Calculated properties

1. Au1 K1 P1 Rb1 [Ama2, no. 40]: r²SCAN length of lattice vector a 6.316 Å, b lattice parameter 7.502 Å, lattice parameter c 10.04 Å
2. Ca3 N3 V1 [Cmcm, no. 63]: r²SCAN length of lattice vector a 8.490 Å, b lattice parameter 10.33 Å, lattice parameter c 5.053 Å [observed: a = 8.536, b = 10.377, c = 5.064 Å (diffraction, on the paper's own axes)]
3. Al1 Zn1 [P4/mmm, no. 123]: r²SCAN length of lattice vector a 2.799 Å, lattice parameter c 3.911 Å, theoretical density 5.006 g/cm³, avg. NN distance r_NN 2.782 Å, shortest nearest-neighbor distance 2.782 Å
4. Cd1 Hg1 Mg2 Te4 [I-4, no. 82], point defect P_Te, 1 of 16 replaced: r²SCAN length of lattice vector a 6.477 Å, lattice parameter c 12.93 Å, mean dopant–neighbour distance over the 4 closest atoms 2.501 Å, change in average atomic volume -2.026 %
5. Ca1 Sb1 Sr1 [I4/mmm, no. 139]: r²SCAN length of lattice vector a 4.893 Å, lattice parameter c 17.34 Å, theoretical density 3.992 g/cm³, avg. NN distance r_NN 3.351 Å, shortest nearest-neighbor distance 3.334 Å
6. As1 Ga6 P5 [P31m, no. 157], point defect Sn_P (site 2 of 2), 1 of 15 replaced: r²SCAN length of lattice vector a 6.728 Å, lattice parameter c 6.447 Å, mean dopant–neighbour distance over the 4 closest atoms 2.549 Å, change in average atomic volume 2.033 %
7. Al1 Ga7 N6 P2 [Cm, no. 8], point defect C_P (next to 1 Al and 3 Ga), 1 of 4 replaced: r²SCAN length of lattice vector a 12.34 Å, b lattice parameter 3.250 Å, lattice parameter c 11.49 Å, mean dopant–neighbour distance over the 4 closest atoms 1.989 Å, change in average atomic volume -3.621 %
8. K2MnCl6 [Fm-3m], S substituting for Cl, 1 in 24: r²SCAN length of lattice vector a 9.675 Å, mean dopant–nearest-neighbour distance 2.251 Å, change in average atomic volume 0.049 %
9. zircon-type ScVO4, point defect Au_Sc, 1 of 6 replaced: HSE06 length of lattice vector a 6.710 Å, lattice parameter c 6.241 Å, mean dopant–neighbour distance over the 8 closest atoms 2.366 Å, change in average atomic volume 0.403 %
10. CuPN2 [I-42d], Mo substituting for P, 10% Mo: r²SCAN length of lattice vector a 4.461 Å, lattice parameter c 7.915 Å, mean dopant–neighbour distance over the 4 closest atoms 1.934 Å, change in average atomic volume 2.898 %
11. Pt2In3 [P-3m1]: r²SCAN length of lattice vector a 4.578 Å, lattice parameter c 5.545 Å [observed: a = 4.53, c = 5.51 Å (D5_13)]
12. NaCl-type InAs, point defect P_As, 1 of 16 replaced: r²SCAN length of lattice vector a 5.672 Å, mean dopant–neighbour distance over the 6 closest atoms 2.776 Å, change in average atomic volume -0.611 %